First-principles data

Within PBE, ordered In0.25Ga0.25Al0.5P in R3m (-1% biaxial strain in the (0001) plane) is found to have a computed band gap of 1.20 eV. Within PBEsol, Co1 Ir1 Si2 in P21 (+1.2% biaxial strain in the (001) plane) is found to have a computed band gap of 0.00 eV. wurtzite MgO (on the lattice of ZnO) was studied in PBE+D3, where its computed band gap equals 3.54 eV. In experiments on unstrained MgO (Fm-3m), the band gap is 8.0 eV (probably optical gap). Ba1 Mo1 O2 S1 in P4/mmm (on the lattice of SrMoO2S) was studied in r2SCAN, where its computed band gap equals 0.00 eV. Within PBE, ordered CdS0.4Se0.6 in I-4m2 is found to have a computed band gap of 0.62 eV. Within GW (G0W0@PBE), zinc blende HfC in F-43m (remark: doubtful: the step to a band edge, which was taken from another method's bands, may not hold here) is found to have a computed band gap of 0.48 eV. Nb1 O4 Sc1 in Cmmm (+1.5% uniaxial strain along [100], other dimensions held) was studied in PBE, where its computed band gap equals 2.07 eV. Experiment gives unstrained Nb1 O4 Sc1 (monoclinic wolframite-type, P2/c) a band gap of 4.8 eV (powder, UV-vis diffuse reflectance). Within r2SCAN, O2 Se1 Y2 in I4/mmm (at 3 GPa) is found to have a computed band gap of 2.75 eV.